Computed values

| compound | space group | case | expt. | method | remark | result |
|---|---|---|---|---|---|---|
| Au7AgCuSn3 | Imm2 | +2.4% uniaxial strain along [010] | - | HISS | - | calculated band gap 0.00 eV |
| rhombohedral BiSe3Sn | R-3 | (0001) plane strained biaxially by +1.6%, remaining dimensions unchanged | - | r2SCANh | - | calculated smallest direct gap 0.738 eV |
| cubic GeTe | - | at a pressure of 8 GPa | GeTe (Fm-3m) at ambient pressure: volume 27.16 Å³/atom (diffraction) | SCAN+rVV10 | - | volume 22.9 Å³/atom |
| LuTeSe2O | P4/nmm | - | - | r2SCAN | - | formation energy -1.61 eV/atom |
| Ru7Co | Fm-3m | +0.8% biaxial strain in the (001) plane | - | PET-OMat-S (machine-learned potential) | - | energy relative to the unstrained cell 2.189 meV/atom; mean in-plane stress, positive in tension 3.236 GPa |
| orthorhombic CSe2 | Cmce | - | - | rVV10 | - | shear modulus (Hill average) 3.49 GPa; Young's modulus (Hill average) 9.37 GPa; energy relative to the Pbcn structure -13.24 meV/atom; Poisson's ratio (Hill average) 0.343 |
| C8H10INO | P-1 | - | - | rVV10 | - | volume 10.3 Å³/atom |
| Co2Ga2Ge | P-3m1 | +2% biaxial strain in the (0001) plane, other dimensions held | - | PBEsol | - | density of states within about 0.2 eV of the Fermi level 0.725 states/eV per atom; energy relative to the unstrained cell 12.17 meV/atom; mean in-plane stress, positive in tension 7.080 GPa |
| Zr3W | Immm | - | - | r2SCAN | - | density 8.983 g/cm³; mean distance to the nearest neighbour 2.837 Å; lattice constant a 3.433 Å; lattice constant b 4.929 Å; lattice constant c 9.996 Å; mean distance from the Zr site to its 14 nearest neighbours 3.236 Å |
| rhombohedral NbO12RuSr8 | R-3 | - | - | MACE-MPA-0 (machine-learned potential) | - | shear modulus (Hill average) 44.39 GPa; Young's modulus (Hill average) 114.8 GPa; elastic constant C11 141.6 GPa; elastic constant C12 66.41 GPa; elastic constant C13 54.09 GPa; elastic constant C33 206.7 GPa |
| cubic Ba3GaO | Pm-3m | - | - | HSE06 | - | calculated band gap 0.00 eV |
| cubic CoPt7 | Fm-3m | - | - | MEAM (force field) | without LO-TO splitting | highest zone-center phonon frequency 198 cm-1 |
| rhombohedral Co2Cu3 | R-3m | - | - | PBEsol+SOC | - | net magnetic moment 0.63 μB/atom |
| Li4BaAs2 | R-3m | - | - | SevenNet-l3i5 (machine-learned potential) | - | formation energy -0.86 eV/atom |
| trigonal F6MnNa2 | P-31m | alternating spin-up and spin-down (0001) planes | - | r2SCANh | - | largest spin moment on one atom 2.620 μB; energy relative to the ferromagnetic start -0.18 meV per Mn atom |
| orthorhombic B3Zr2 | Cmcm | - | - | r2SCAN | - | lattice constant a 3.540 Å; lattice constant b 20.43 Å; lattice constant c 3.198 Å; density 6.171 g/cm³; mean distance to the nearest neighbour 2.125 Å |
| hexagonal FeNb6Sb2 | P-62m | - | - | PET-OMat-S (machine-learned potential) | - | lowest optical phonon at the zone centre (negative if imaginary) -55.00 cm⁻¹ |
| AsOF | Cc | +3% biaxial strain in the (100) plane, other dimensions held | - | HSE06+BSE | - | binding energy of the lowest direct exciton 1.335 eV; energy of the lowest bright exciton 4.321 eV; refractive index at 589 nm with excitons 1.873 |
| orthorhombic AgSe3SrY | Cmcm | (100) in-plane biaxial strain of +0.5% | - | PBEsol | - | hole mass (harmonic mean over directions) 0.361 m_e; energy relative to the unstrained cell 0.321 meV/atom; mean in-plane stress, positive in tension 0.463 GPa |
| VReFe4 | F-43m | -2% biaxial strain in the (001) plane | - | PBEsol | - | density 11.53 g/cm³; mean distance to the nearest neighbour 2.367 Å; shortest distance from Re to its first shell of neighbours 2.642 Å; longest distance from Re to its first shell of neighbours 2.784 Å; strain normal to the (001) plane 1.956 % |
| monoclinic CuF3MnO | P2_1 | - | - | PBE+U | - | largest spin moment on one atom 3.930 μB |
| monoclinic Hf2O8TiZr | C2/m | (001) in-plane biaxial strain of +0.5% | - | GAM | doubtful | mean electron effective mass 1.25 m_e |
| triclinic C12H10P2Te2 | P1 | at a pressure of 4 GPa | - | rVV10 | - | lattice constant a 4.016 Å; lattice constant b 9.040 Å; lattice constant c 9.194 Å; density 2.741 g/cm³; mean distance to the nearest neighbour 1.303 Å; shortest distance from Te to its first shell of neighbours 2.129 Å |
| Ca3GeO | Imma | - | optical gap 0.8 eV (from a Tauc plot for a direct gap, at room temperature, by diffuse reflectance, on a pressed powder) | r2SCAN50 | - | calculated band gap 2.43 eV |
| monoclinic Ir4MnRu | P2/m | - | - | PET-OMat-S (machine-learned potential) | - | formation energy -0.07 eV/atom |
| orthorhombic Br3CsPb | - | (010) in-plane biaxial strain of -0.5% | - | r2SCAN | - | mean electron effective mass 0.71 m_e |
| orthorhombic AlAs3Ga4N2 | Imm2 | - | - | r2SCAN | - | density 5.360 g/cm³; mean distance to the nearest neighbour 2.214 Å; lattice constant a 3.699 Å; lattice constant b 3.725 Å; lattice constant c 25.12 Å; mean distance from the N site to its 4 nearest neighbours 2.060 Å |
| D8m Si3W5 | - | at a pressure of 12 GPa | - | HSE06 | - | density of states within about 0.4 eV of the Fermi level 0.411 states/eV per atom |
| rhombohedral CsCuRb4Sb2 | R-3m | sheared by +0.75% between the [0001] and [1-100] axes | - | SCAN+rVV10 | - | calculated band gap 1.09 eV |
| cubic Al5CuSe8 | F-43m | - | - | M06-SX | - | calculated smallest direct gap 2.061 eV |
| rhombohedral Co3CuNbTa | R3m | - | - | HSE06 | doubtful: a missing or small moment may come from starting with too little spin, or none | density of states within about 0.2 eV of the Fermi level 0.424 states/eV per atom |
| tetragonal CoGa8La2 | P4/mmm | - | - | PBEsol | - | volume 19.2 Å³/atom |